Calculations on Sr2InOsO6 (P21/c) with r2SCAN yield a largest atom-resolved magnetic moment of 1.38 Bohr magnetons, a saturation magnetisation μ_0M_s of 0.00 T and an energy of the lowest non-ferromagnetic order relative to the ferromagnetic state of -16 meV per magnetic atom. When Sr2InOsO6 (P21/c) is measured, the ordered moment is 1.77 μB (powder, for Os, neutron diffraction).